{"formula": "clinopyroxene calcium magnesium metasilicate", "xc": "LAK", "V/N [Å^3/atom]": 11.0, "expt.": "volume 10.96 Å³/atom (297 K, diffraction)"}
{"formula": "zinc-blende magnesium sulphide", "xc": "DFT-r2SCAN", "V/N [Å^3/atom]": 22.6, "expt.": "MgS (Fm-3m): volume 17.61 Å³/atom (diffraction)"}
{"formula": "weissbergite (thallium antimony sulfide)", "sg": "P1̄, triclinic", "case": "on the r2SCAN+rVV10 structure", "xc": "HLE17", "calculated bandgap [eV]": 1.80, "expt.": "band gap 1.42 eV (thermal gap, conductivity vs temperature)"}
{"formula": "thorium sesquisulfide", "sg": "Pnma, orthorhombic", "xc": "vdW-DF2", "unit cell dimension a [Å]": 11.136, "b-axis length [Å]": 4.023, "c [Å]": 11.405, "expt.": "a = 10.99, b = 3.96, c = 10.85 Å (diffraction, on the paper's own axes)"}
{"formula": "alpha-iron sesquioxide", "sg": "R3̄c, rhombohedral", "xc": "LAK", "V/N [Å^3/atom]": 10.3, "expt.": "volume 10.06 Å³/atom (diffraction)"}
{"formula": "half-Heusler NiHoSb", "xc": "rVV10", "unit cell dimension a [Å]": 6.380, "expt.": "a = 6.262 Å (powder)"}
{"formula": "hexagonal chromium monohydride", "sg": "P6₃/mmc, hexagonal", "xc": "r2SCAN0", "shear modulus (isotropic average) [GPa]": 67.6, "E_iso [GPa]": 162, "Poisson's ratio of a randomly oriented polycrystal": 0.201, "single-crystal elastic constant C11 [GPa]": 202, "single-crystal elastic constant C12 [GPa]": 52.2, "single-crystal elastic constant C13 [GPa]": 38.5}
{"formula": "Cu₃Ba₂O₄Cl₂", "sg": "I4/mmm, tetragonal", "xc": "vdW-DF3-opt2", "V/N [Å^3/atom]": 19.1, "expt.": "volume 19.10 Å³/atom (diffraction)"}
{"formula": "rock-salt scandium mononitride", "xc": "HSE06+D3", "formation energy per atom [eV atom⁻¹]": -2.27, "expt.": "formation enthalpy -285 kJ/mol, or -1.48 eV/atom (298 K)"}
{"formula": "RbH₃Se₂O₆", "sg": "P2₁2₁2₁, orthorhombic", "xc": "r2SCAN+rVV10", "formation energy per atom [eV atom⁻¹]": -1.14}
{"formula": "zirconium trisulfide", "sg": "P2₁/m, monoclinic", "xc": "vdW-DF2", "formation energy per atom [eV atom⁻¹]": -1.32, "expt.": "formation enthalpy -619.8 kJ/mol (powder, assessed value from Chemical Thermodynamics of Zirconium)"}
{"formula": "yttrium gallium garnet", "sg": "Ia3̄d, cubic", "xc": "r2SCAN+rVV10", "longitudinal velocity of sound [km/s]": 7.18, "transverse acoustic velocity [km/s]": 3.94, "Debye temp. [K]": 580, "expt.": "Debye temperature 584.5 K (garnet)"}
{"formula": "RbCuZrS3", "sg": "Cmcm", "xc": "revPBE", "calculated E_g^dir [eV]": 0.67, "expt.": "band gap 1.44 eV (diffuse reflectance)"}
{"formula": "diindium tritelluride", "sg": "Imm2, orthorhombic", "xc": "r2SCAN+rVV10", "unit cell dimension a [Å]": 4.377, "b-axis length [Å]": 13.180, "c [Å]": 6.246}
{"formula": "Magnéli phase V5O9", "sg": "P-1", "xc": "revTPSS", "spin moment at the V site [Bohr magnetons]": 1.22}
{"formula": "rock-salt calcia", "sg": "Fm3̄m, cubic", "xc": "DFT-r2SCAN", "ε_inf": 3.52, "expt.": "electronic permittivity 3.33 (rocksalt)"}
{"formula": "EuLi₂GeS₄", "sg": "I4̄2m, tetragonal", "xc": "r2SCAN0", "spin moment at the Eu site [Bohr magnetons]": 6.94}
{"formula": "sphalerite-type cuprous fluoride", "xc": "OFR2", "V/N [Å^3/atom]": 13.4}
{"formula": "AlB2-type manganese diboride", "xc": "DFT-r2SCAN", "unit cell dimension a [Å]": 3.006, "c [Å]": 3.025, "expt.": "a = 3.009, c = 3.037 Å (hexagonal)"}
{"formula": "austenitic GaMnNi₂", "xc": "optB88-vdW", "spin moment at the Ni site [Bohr magnetons]": 0.36, "spin moment at the Mn site [Bohr magnetons]": 3.30, "expt.": "ordered moment 0.24 μB (L2_1, for Ni, extrapolated to 0 K by fit, polarised neutron scattering), ordered moment 3.86 μB (L2_1, for Mn)"}
{"formula": "thorium(IV) nitride", "sg": "R3̄m, rhombohedral", "xc": "BEEF-vdW, with its ensemble's spread", "formation energy per atom [eV atom⁻¹]": -1.59, "expt.": "formation enthalpy -1.93 eV/atom (298 K)"}
{"formula": "perovskite lanthanum rhodate", "xc": "DFT-PBE", "V/N [Å^3/atom]": 12.8, "expt.": "volume 12.43 Å³/atom (294 K, diffraction)"}
{"formula": "orthorhombic lithium gallium sulfide", "xc": "revPBE", "unit cell dimension a [Å]": 6.661, "b-axis length [Å]": 8.024, "c [Å]": 6.364, "expt.": "a = 6.513, b = 7.863, c = 6.218 Å (orthorhombic Pna21, single crystal, X-ray diffraction, on the paper's own axes)"}
{"formula": "c-silicon", "xc": "r2SCAN0", "remark": "of the electrons alone, at long wavelengths", "optical refractive index": 3.25, "refractive index anisotropy (Δn)": 0.000, "expt.": "refractive index 3.4 (diamond, 300 K)"}
{"formula": "L12 Rh₃Ta", "sg": "Pm3̄m, cubic", "xc": "r2SCAN-L", "unit cell dimension a [Å]": 3.889, "expt.": "a = 3.86 Å (L1_2)"}
{"formula": "monoclinic sodium nickelate", "xc": "B3LYP", "shear modulus (isotropic average) [GPa]": 79.2, "E_iso [GPa]": 195, "Poisson's ratio of a randomly oriented polycrystal": 0.229, "single-crystal elastic constant C11 [GPa]": 195, "single-crystal elastic constant C12 [GPa]": 69.7, "single-crystal elastic constant C13 [GPa]": 49.5}
{"formula": "Li", "sg": "Im-3m", "xc": "rVV10", "V/N [Å^3/atom]": 19.8, "expt.": "volume 21.05 Å³/atom (20 K, diffraction)"}
{"formula": "zirconium tungstate", "sg": "P2₁3, cubic", "xc": "DFT-PBE", "formation energy per atom [eV atom⁻¹]": -2.51}
{"formula": "zinc-blende cuprous chloride", "sg": "F4̄3m, cubic", "xc": "r2SCAN0", "remark": "without LO-TO splitting", "highest Γ-point phonon frequency [cm-1]": 160, "expt.": "highest zone-centre phonon 166 cm⁻¹ (4.2 K, inelastic neutron scattering)"}
{"formula": "ErAu2", "sg": "I4/mmm", "xc": "AM05", "unit cell dimension a [Å]": 3.645, "c [Å]": 8.872, "expt.": "a = 3.662, c = 8.92 Å (diffraction)"}
{"formula": "V₂Ta Laves phase", "sg": "Fd3̄m, cubic", "xc": "r2SCAN+D4", "formation energy per atom [eV atom⁻¹]": -0.12}
{"formula": "sodium bromate", "sg": "P2₁3, cubic", "xc": "BLYP", "single-crystal elastic constant C33 [GPa]": 41.8, "single-crystal elastic constant C44 [GPa]": 14.1, "single-crystal elastic constant C66 [GPa]": 14.1, "expt.": "C44 15 GPa (cubic, single crystal, 298 K)"}